Simulation summary

Task: estimate the DFT (r2SCAN) result for AlPO4 (space group I-4) (remark: without LO-TO splitting).
Answer: highest phonon wavenumber at q = 0 (without LO–TO splitting) 1117 1/cm

Q: What does DFT (r2SCAN) give for SmTe (space group Fm-3m)?
A: The density of states N(E) averaged over approximately E_F ± 0.2 eV is 1.021 states/eV per atom, the ⟨v_F⟩ is 1.658 10⁵ m/s, the spin polarization near the Fermi level is 83.80 % and the highest spin magnetic moment among all atomic sites is 5.458 μB.

Q: What does PET-OMat-S (machine-learned potential) give for β-LiPb?
A: The atomic volume is 22.7 Å3/atom.
Experiment gives it a volume of 21.84 Å³/atom (diffraction).

Q: What does WC give for YScN2 (space group P4/mmm)?
A: The lowest ω_opt(Γ) (< 0 if imaginary) is -150.3 1/cm.